{"compound": "Zr3Nb2Si3B", "space_group": "P6_3/mcm, no. 193", "method": "r²SCAN", "average volume per atom [Å^3/atom]": 16}
{"compound": "NbO2F", "space_group": "Amm2, no. 38", "method": "r2SCAN+D4", "net spin moment [μ_B/atom]": 0.0}
{"compound": "tetragonal PtS", "method": "r²SCAN", "density [g/cm^3]": 10.10, "signed distance to the hull of all other phases (positive above) [meV per atom]": -124, "cohesive energy (E_coh) [eV/atom]": 4.86, "experimental value": "density = 10.06 g/cm³, cohesive energy = 921 kJ/mol (heats of formation)"}
{"compound": "SiO2-STF at T = 320 K and P = 2 bar", "system": "single-component Cl2", "method": "VASP (rev-vdW-DF2)", "isosteric heat q_st [kJ mol⁻¹]": 32.3, "migration barrier through the crystal [RT]": 2.74}
{"compound": "TlBO3", "space_group": "P6_322, no. 182", "method": "HSE", "calculated minimum direct band gap [eV]": 3.00}
{"compound": "LiCuNb2S4", "space_group": "R-3m, no. 166", "system": "(0001) slab", "method": "r²SCAN", "ionization potential (IP) [eV]": 2.3}
{"compound": "Lu3ZrPd4", "space_group": "P4/nmm, no. 129", "method": "a learned potential, which relaxed it where DFT didn't", "MLIP-relaxed volume [Å^3/atom]": 19.32, "ΔE_f (MLIP-only relaxation) [eV/atom]": -0.867, "ML-predicted energy above hull at the ML-relaxed geometry [meV per atom]": 35}
{"compound": "beta-Pb3(PO4)2", "space_group": "R-3m", "method": "r2SCAN+rVV10", "calculated bandgap energy [eV]": 3.8}
{"compound": "BaSr2TiO5", "space_group": "P4/mmm, no. 123", "method": "r²SCAN", "formation energy per atom [eV/atom]": -3.2}
{"compound": "AlTaO4", "space_group": "I41md", "system": "(100) surface", "method": "r2SCAN+rVV10", "ionization potential (IP) [eV]": 8.0}
{"compound": "Si: silicon with 1 P added and 3 Si removed, in charge state −1, structure 12a79b", "method": "Our DFT code (PBEsol)", "energy difference ΔE with respect to the starting configuration [eV]": 0.15}
{"compound": "CaYPd2", "space_group": "Fm-3m, no. 225", "system": "(111) slab", "method": "GGA-PBE", "surface energy [J/m²]": 0.9}
{"compound": "BaLaY2In4", "space_group": "P4/mmm, no. 123", "system": "(001) slab, another termination", "method": "GGA-PBE", "surface energy [J/m²]": 0.7}
{"compound": "SrSiF6", "space_group": "R-3m, no. 166", "method": "r2SCAN+U, at the excited state's structure", "Eu²⁺ 5d electron binding energy relative to the conduction band edge [eV]": 1.37}
{"compound": "NaBrO3", "space_group": "P2_13, no. 198", "method": "HISS", "band gap calculated with HISS [eV]": 7.17, "offset of the lowest direct gap above the band gap calculated with HISS [eV]": 0.00, "experimental value": "optical gap = 4.85 eV (single crystal, fundamental absorption, indirect transitions, optical absorption)"}
{"compound": "YFeBr", "space_group": "P-3m1, no. 164", "method": "r2SCAN+rVV10", "energy of exfoliation [meV Å⁻²]": 14.4}
{"compound": "Sr(HSeO3)2", "space_group": "P-1, no. 2", "method": "r2SCAN+rVV10", "net spin moment [μ_B/atom]": 0.0}
{"compound": "Tl2CuScCl6", "space_group": "R3, no. 146", "method": "r2SCAN+rVV10", "formation energy per atom [eV/atom]": -1.6}
{"compound": "aluminum-doped 4H-SiC with a doping concentration of 10^17.4 cm⁻³, grown at 1525 °C and anion share 1", "method": "Our DFT code (r2SCAN)", "remark": "an upper limit", "base-10 logarithm of the compensating charge per cubic centimeter": 12}
{"compound": "TlBiO2", "space_group": "P2_1/m, no. 11", "method": "r2SCAN+rVV10", "density [g/cm^3]": 8.97, "signed distance to the hull of all other phases (positive above) [meV per atom]": 38, "cohesive energy (E_coh) [eV/atom]": 3.72}
{"compound": "DyVO4", "space_group": "P6222", "method": "GGA-PBEsol", "average volume per atom [Å^3/atom]": 16, "experimental value": "DyVO4 (I41/amd): volume = 13.42 Å³/atom (diffraction)"}
{"compound": "H3C-Si-O-Si(NH)-OH dimer structure", "method": "Quantum ESPRESSO (PBE, equivalent core)", "ΔBE(N 1s) [eV]": -0.96, "right-atom Si 2p core level shift [eV]": 2.04}
{"compound": "Sm3Ni2RuAl3", "space_group": "P-62m, no. 189", "method": "r²SCAN", "density [g/cm^3]": 7.21, "DOS at the Fermi level [per eV per atom]": 0.695}
{"compound": "ZrAlSi", "space_group": "I41/amd", "method": "r²SCAN", "formation energy per atom [eV/atom]": -0.6}
{"compound": "ErFe2Si2", "space_group": "I4/mmm, no. 139", "method": "r²SCAN", "density [g/cm^3]": 7.28, "signed distance to the hull of all other phases (positive above) [meV per atom]": -50, "DOS at the Fermi level [per eV per atom]": 0.28}
{"compound": "monoclinic Tm2(CN2)3", "method": "HSE", "remark": "4f levels left out", "calculated minimum direct band gap [eV]": 3.92}
{"compound": "LuPaO4", "space_group": "I4_1/amd, no. 141", "method": "r²SCAN", "average volume per atom [Å^3/atom]": 13}
{"compound": "Dy2Ir3Ge5", "space_group": "Ibam", "method": "r²SCAN", "formation energy per atom [eV/atom]": -0.8}
{"compound": "InAsO4", "space_group": "I4_1/a, no. 88", "method": "HSE", "calculated minimum direct band gap [eV]": 3.53}
{"compound": "Y2Os5B4", "space_group": "Fmmm, no. 69", "system": "(010) slab", "method": "RPBE", "RPBE activation energy for N2 dissociation from the gas phase [eV]": 0.00, "dissociation barrier of adsorbed N2 (RPBE) [eV]": 1.20, "DFT-RPBE transition state energy for dissociative chemisorption of N2 [eV]": -0.29, "RPBE E_ads(N2, molecular) [eV]": -1.49, "final-state energy E_FS for N2 dissociation (adjacent fragments, RPBE) [eV]": -2.47}
{"compound": "CeZrRe3Ru", "space_group": "P-3m1, no. 164", "method": "GGA-PBE", "net spin moment [μ_B/atom]": 0.0}
{"compound": "LaPt3", "space_group": "Pm-3m, no. 221", "system": "(111) slab", "method": "r2SCAN+rVV10", "surface energy [J/m²]": 1.6}